Computed values

GGA-PBEsol gives IrPt4Ni5 in P4/mmm a density of electronic states g(E) within roughly 0.2 eV on either side of the Fermi level of 1.488 states/eV per atom, a spin polarisation near the Fermi level of -23.85 %, a G_VRH of 113.1 GPa, an E_Hill of 296.8 GPa, a C11 of 449.5 GPa and a C12 of 161.3 GPa.
r²SCAN predicts that a neutral As-on-Cu antisite in PdCuAsO in P4/nmm (32-atom cell) has a density of electronic states g(E) within roughly 0.4 eV on either side of the Fermi level of 0.560 states/eV per atom.
In the lab, BiSeI (Pnma) shows an optical gap of 1.29 eV (roughly, at an unstated temperature, by diffuse reflectance, on a single crystal). HSE06+D3 predicts that a two-dimensional (2D) nanosheet of BiSeI in P21/m (3 layers thick) has a theoretical bandgap of 2.00 eV.
SG4 predicts that a (10-10)-oriented Zn6Y2Ge3 surface in P-62m (film 6.5 angstroms in thickness) has a density of electronic states g(E) within roughly 0.2 eV on either side of the Fermi level of 0.426 states/eV per atom.
r2SCAN+D3(BJ) gives the (11-20) surface of delafossite ScAgO2 in R-3m (6.4 Å film) a surface formation energy of 1.34 J/m².
r²SCAN gives a Se-for-O substitution (Se(O)) in Zr3O in P6322 (on 1 of 6 sublattice sites) a lattice constant a of 5.711 Å, a length of lattice vector c of 5.342 Å, a ⟨dNN⟩ (dopant site, 6-fold coordination) of 2.569 Å and a relative variation of the volume per atom of 4.990 %.
PET-MAD-S 1.6 (machine-learned potential) gives a (100)-oriented PbCs2F2Cl2 surface in I4/mmm (film 9.7 angstroms in thickness) a surface formation energy of 0.21 J/m².
PET-OMat-S (machine-learned potential) gives NiPdHf in I4mm a ΔEf of -0.61 eV per atom.
r²SCAN predicts that Al2Cs2P2S in C2/m has an electron effective mass of 0.41 m_0.
mBEEF predicts that the (100) surface of In2Te in C2/m (12.5 Å film) (remark: doubtful: it includes the strain energy of another functional's geometry) has a surface formation energy of 0.21 J/m².
r²SCAN gives a Sb-for-P substitution (Sb(P)) (next to 3 B) in Al2B3P4As in R3m (on 1 of 16 sublattice sites) a lattice constant a of 3.523 Å, a length of lattice vector c of 44.15 Å, a ⟨dNN⟩ (dopant site, 3-fold coordination) of 2.284 Å and a relative variation of the volume per atom of 2.114 %.
r²SCAN gives a Ni-for-Ir substitution (Ni(Ir)) in Al4IrYSi2 in P4/mmm (on 1 of 4 sublattice sites) an energy of substitution of 1.40 eV.
HISS predicts that VHf3S2Se6 in Cm has a highest spin moment of any atom of 1.875 Bohr magnetons.
HSE predicts that the (110) surface of Ti3MoGa2 in P4/mmm (11.3 Å film) has a theoretical bandgap of 0.00 eV.
r²SCAN gives In3AsSb2 in C2/m a density of electronic states g(E) within roughly 0.4 eV on either side of the Fermi level of 0.349 states/eV per atom.
GGA-PBEsol predicts that Ba3As2Sb in P-62m has a G_VRH of 15.39 GPa, an E_Hill of 40.21 GPa, a C11 of 55.37 GPa, a C12 of 30.27 GPa, a C13 of 23.41 GPa and a C33 of 49.06 GPa.
r²SCAN gives As substituting for P in Zn2SnSiP4 in I-4 (1 in 16) a lattice constant a of 5.528 Å, a length of lattice vector c of 10.92 Å, a ⟨dNN⟩ (dopant site, 4-fold coordination) of 2.453 Å and a relative variation of the volume per atom of 0.747 %.
MACE-MPA-0 (machine-learned potential) predicts that a Cd-for-In substitution (Cd(In)) in In3Ti5 in P63/mcm (on 1 of 12 sublattice sites) has an energy of substitution of 0.60 eV.
GW (G₀W₀@r2SCAN) gives a Bi-for-Zr substitution (Bi(Zr)) (4-fold site) in ordered Zr0.75Ti0.25O2 in Fmm2 (on 1 of 6 sublattice sites) a theoretical largest eigenvalue gap in the neighborhood of the Fermi level of 2.751 eV and a theoretical electronic gap between occupied and empty levels of 1.006 eV.
GGA-PBEsol gives a neutral Sr-site vacancy (v(Sr)) (23-fold site) in VSr3Si2O8 in P-3m1 (supercell size: 42 atoms) a total spin magnetic moment of the cell of 7 Bohr magnetons.
r²SCAN predicts that a W-for-Cr substitution (W(Cr)) in Pt9CrTi2 in P4/mmm (on 1 of 4 sublattice sites) has a density of electronic states g(E) within roughly 0.4 eV on either side of the Fermi level of 0.584 states/eV per atom, a spin polarisation near the Fermi level of 35.00 % and a highest spin moment of any atom of 3.680 Bohr magnetons.
PET-MAD-S 1.6 (machine-learned potential) gives Zn substituting for Ge in Ni2ZrGe2 in I4/mmm (1 in 10) an energy of substitution of 0.79 eV.
r2SCAN+SOC predicts that TiNb2CN2 in I4/mmm has a theoretical bandgap of 0.00 eV.
r2SCAN+D3(BJ)-ATM predicts that VTa2Na9Te12 in P3m1 has an electron effective mass of 0.83 m_0.
GGA-PBEsol gives a neutral W-on-Mo antisite (W(Mo)) (14-fold site) in Mo2WTa3N4 in P4mm (40-atom cell, chemical potentials of the pure elements) (remark: doubtful) an E_f of 0.34 eV.
r²SCAN gives ZnCoIr2 in I-4m2 a lattice constant a of 3.713 Å, a length of lattice vector c of 7.504 Å, a volumetric mass density of 16.33 g cm⁻³, an average distance from each atom to its closest neighbor of 2.626 Å and a minimum distance between any two atoms of 2.626 Å.
HSE12 predicts that a (11-20)-oriented ordered AlP0.2As0.2Sb0.6 surface in R3m (film 8.4 angstroms in thickness) has a theoretical direct gap Eg,dir of 1.980 eV.
HSE gives the (110) surface of TaMo in P4mm (9.0 Å film) a density of electronic states g(E) within roughly 0.2 eV on either side of the Fermi level of 0.644 states/eV per atom.
r²SCAN predicts that AlNi2Pt6 in C2/m has a total magnetic moment per atom of 0.28 Bohr magnetons per atom.
r²SCAN gives a Rh-for-Cd substitution (Rh(Cd)) in chalcopyrite CdGeP2 (on 1 of 8 sublattice sites) an energy of substitution of 0.35 eV.
r2SCAN+SOC gives a (100)-oriented LaSrSi4 surface in I-4m2 (film 6.6 angstroms in thickness) a workfunction of 3.42 eV.
r2SCAN+SOC predicts that a neutral Zr-site vacancy (V(Zr)) in CuRh2Zr in P4/mmm (supercell size: 32 atoms) has a density of electronic states g(E) within roughly 0.4 eV on either side of the Fermi level of 0.927 states/eV per atom.